Task: estimate the DFT-PBE result for a sheet of GaN (gallium nitride).
Answer: lattice parameter a 3.212 Å, mean nearest-neighbour (NN) spacing 1.854 Å, thickness between the outermost atoms 0.000 Å and mean bond length at the Ga site for 3-fold coordination 1.854 Å

Q: What does DFT-PBEsol give for a copper-for-cobalt substitution (site 3 of 3) in Co3NiB2 (cobalt nickel boride) (Cmmm, orthorhombic) (site fraction 1/18)?
A: The lattice parameter a is 4.171 Å, the cell parameter along the b axis is 6.983 Å, the lattice constant c is 6.938 Å, the mean dopant–neighbour distance over the 15 closest atoms is 2.446 Å and the per-atom volume change ΔV/V0 is 0.235 %.

Q: What does DFT-PBEsol give for a zinc-for-gallium substitution (site 1 of 3) in Ga7P4As3 (R3, rhombohedral) (site fraction 1/14)?
A: The lattice parameter a is 10.31 Å, the lattice constant c is 9.609 Å, the mean dopant–neighbour distance over the 4 closest atoms is 2.376 Å and the per-atom volume change ΔV/V0 is -0.335 %.

Q: What does PBE+D3(BJ) give for Al substituting for Sn in HfSnS4 (C2/m) (25% Al)?
A: The lattice parameter a is 12.81 Å, the cell parameter along the b axis is 3.599 Å, the lattice constant c is 6.322 Å, the mean dopant–neighbour distance over the 6 closest atoms is 2.454 Å and the per-atom volume change ΔV/V0 is -3.722 %.

Task: estimate the r2SCAN+D3(BJ) result for a silicon-for-indium substitution in InGa3Se4 (indium gallium selenide) (P3m1, trigonal) (site fraction 1/4).
Answer: lattice parameter a 3.811 Å and mean dopant–neighbour distance over the 4 closest atoms 2.377 Å

Q: What does DFT-PBEsol give for NaNbO3 (R3c)?
A: The lattice parameter a is 5.489 Å, the lattice constant c is 13.70 Å, the volumetric mass density is 4.568 g/cm^3, the mean nearest-neighbour (NN) spacing is 1.998 Å and the mean bond length at the Nb site for 6-fold coordination is 1.992 Å.
Measurements on NaNbO3 (R3c) find a = 5.481, c = 13.685 Å (12 K, neutron powder diffraction). Measurements on NaNbO3 (natroniobite) find a density of 4.4 g/cm³ (natural mineral).

Task: estimate the DFT-PBEsol result for the Ta-W compound TaW (Cmmm, orthorhombic).
Answer: lattice parameter a 3.204 Å, cell parameter along the b axis 4.563 Å, lattice constant c 4.514 Å, volumetric mass density 18.36 g/cm^3, mean nearest-neighbour (NN) spacing 2.768 Å and separation of the closest pair of atoms 2.768 Å

Task: estimate the DFT-PBEsol result for La substituting for Ca (next to 1 Ge and 3 Si) in Sr2Ca2SiGe (Pmn21) (1 in 8).
Answer: lattice parameter a 4.918 Å, cell parameter along the b axis 7.978 Å, lattice constant c 9.084 Å, mean dopant–neighbour distance over the 4 closest atoms 3.034 Å and per-atom volume change ΔV/V0 0.421 %

Q: What does DFT-PBEsol give for a (11-20) film of NbSiC2 (about 8 Å thick)?
A: The lattice parameter a is 5.516 Å, the cell parameter along the b axis is 5.828 Å, the mean nearest-neighbour (NN) spacing is 1.901 Å and the thickness between the outermost atoms is 6.490 Å.

Task: estimate the DFT (r2SCAN) result for CoPt2NiSi4 (Pm).
Answer: lattice parameter a 5.315 Å, cell parameter along the b axis 3.422 Å and lattice constant c 5.854 Å

Q: What does DFT (r2SCAN) give for Sn substituting for Bi in monoclinic BiVO4 (C2/c) (1 in 4)?
A: The lattice parameter a is 7.196 Å, the cell parameter along the b axis is 11.52 Å, the lattice constant c is 5.076 Å, the mean dopant–neighbour distance over the 8 closest atoms is 2.362 Å and the per-atom volume change ΔV/V0 is -2.603 %.

Q: What does PBE+D3(BJ) give for Hf3ZrS5Se3 (Pm, monoclinic)?
A: The lattice parameter a is 6.336 Å, the cell parameter along the b axis is 3.659 Å and the lattice constant c is 11.75 Å.

Q: What does PBE+D3(BJ) give for 1T-HfSe2?
A: The lattice parameter a is 3.715 Å, the lattice constant c is 6.079 Å, the volumetric mass density is 7.688 g/cm^3, the mean nearest-neighbour (NN) spacing is 2.666 Å and the mean layer spacing is 6.079 Å.
Measurements on HfSe2 (P-3m1) find a = 3.748 Å (CdI2 type) and a density of 7.46 g/cm³.

Q: What does DFT-PBEsol give for Hf2TiN3 (hafnium titanium nitride) (I4/mmm, tetragonal)?
A: The lattice parameter a is 3.122 Å and the lattice constant c is 13.27 Å.

Q: What does DFT-PBEsol give for the Ag-Cu-Al compound AgCuAl3 (P3m1, trigonal)?
A: The lattice parameter a is 4.216 Å, the lattice constant c is 5.191 Å, the volumetric mass density is 5.245 g/cm^3, the mean nearest-neighbour (NN) spacing is 2.505 Å and the separation of the closest pair of atoms is 2.466 Å.

Task: estimate the PBE+D3(BJ) result for HfSnS2Se2 (Pm, monoclinic).
Answer: lattice parameter a 5.985 Å, cell parameter along the b axis 3.667 Å, lattice constant c 6.542 Å, volumetric mass density 6.007 g/cm^3, mean nearest-neighbour (NN) spacing 2.579 Å and conventional unit cell angle β 90.87 °

Task: estimate the DFT-PBEsol result for a (100) film of Ta-Ga compound TaGa3 (~10 Å thick).
Answer: lattice parameter a 3.792 Å, cell parameter along the b axis 8.658 Å, mean nearest-neighbour (NN) spacing 2.678 Å and thickness between the outermost atoms 7.857 Å

Task: estimate the DFT-PBEsol result for an antimony-for-silicon substitution (site 1 of 3) in TaSi3C2Ge2 (Cm, monoclinic) (site fraction 1/9).
Answer: lattice parameter a 9.865 Å, cell parameter along the b axis 3.021 Å, lattice constant c 8.123 Å, mean dopant–neighbour distance over the 3 closest atoms 2.140 Å and per-atom volume change ΔV/V0 4.946 %

Task: estimate the DFT-PBEsol result for CoNiB2 (cobalt nickel boride) (Amm2, orthorhombic).
Answer: lattice parameter a 2.975 Å, cell parameter along the b axis 2.873 Å and lattice constant c 7.213 Å

Task: estimate the DFT-PBE result for an aluminum-for-zinc substitution in MgZnSe2 (magnesium zinc selenide) (R-3m, rhombohedral) (site fraction 1/7).
Answer: lattice parameter a 3.852 Å, lattice constant c 18.89 Å, mean dopant–neighbour distance over the 6 closest atoms 2.626 Å and per-atom volume change ΔV/V0 0.250 %

Task: estimate the DFT-PBE result for Ca3SSe2 (P-6m2, hexagonal).
Answer: lattice parameter a 4.095 Å, lattice constant c 10.61 Å, volumetric mass density 3.343 g/cm^3, mean nearest-neighbour (NN) spacing 2.942 Å and separation of the closest pair of atoms 2.921 Å

Q: What does DFT-PBE give for Mg3Al2N4 (C2/c)?
A: The lattice parameter a is 9.996 Å, the cell parameter along the b axis is 7.261 Å, the lattice constant c is 5.482 Å and the conventional unit cell angle β is 90.32 °.

Task: estimate the DFT-PBE result for an indium-for-silicon substitution in GeSiO4 (I-4, tetragonal) (+2.25% (001) epitaxial strain, dopant fraction 1/4).
Answer: lattice parameter a 5.161 Å, lattice constant c 7.741 Å and mean dopant–neighbour distance over the 4 closest atoms 2.035 Å

Q: What does rVV10 give for MnAlO2Cl2 (Pmm2)?
A: The lattice parameter a is 3.271 Å, the cell parameter along the b axis is 3.707 Å, the lattice constant c is 7.800 Å, the volumetric mass density is 3.244 g/cm^3, the mean nearest-neighbour (NN) spacing is 2.060 Å and the mean bond length at the Mn site for 4-fold coordination is 2.017 Å.